Simulation summary

CuPdVP$_{2}$ [#11] / r2SCAN+rVV10 / volume: 13.7 Å³ per atom
platinum dioxide [#62], ISPIN = 1 / r²SCAN / volume: 11.3 Å³ per atom
Mg2C3 [Pnnm] / r²SCAN / volume: 12.5 Å³ per atom
Tc$_{2}$SrBaO$_{6}$ [#123] / HSE / volume: 12.6 Å³ per atom
Au$_{2}$Sr$_{2}$SbAs [#59] / r2SCAN+rVV10 / volume: 26.0 Å³ per atom
MoVF$_{8}$ [#2] / r2SCAN+U+rVV10 / volume: 12.6 Å³ per atom
Zn$_{5}$Te$_{3}$Se$_{2}$ [#5] / r2SCAN+rVV10 / volume: 25.7 Å³ per atom
TiAl$_{2}$Te$_{5}$ [#2] / r2SCAN+rVV10 / volume: 32.1 Å³ per atom
TiNb2O4 [P-1] / r2SCAN+U / volume: 12.3 Å³ per atom
Pr2ZnIn [Fm-3m] / r²SCAN / volume: 27.9 Å³ per atom
Ti$_{2}$CO$_{2}$ [#31] / r2SCAN+rVV10 / volume: 10.2 Å³ per atom
Ta$_{4}$Ge [#125] / r²SCAN / volume: 17.4 Å³ per atom
ZrTa5C2 [Pm] / r²SCAN / volume: 15.5 Å³ per atom
AlVSeS3 [P21] / r2SCAN+rVV10 / volume: 25.3 Å³ per atom
AuRh$_{5}$C$_{4}$ [#14] / r²SCAN / volume: 12.7 Å³ per atom
rocksalt tin selenide [#225] / r2SCAN+rVV10 / volume: 26.8 Å³ per atom [expt.: volume = 27.27 Å³/atom (diffraction)]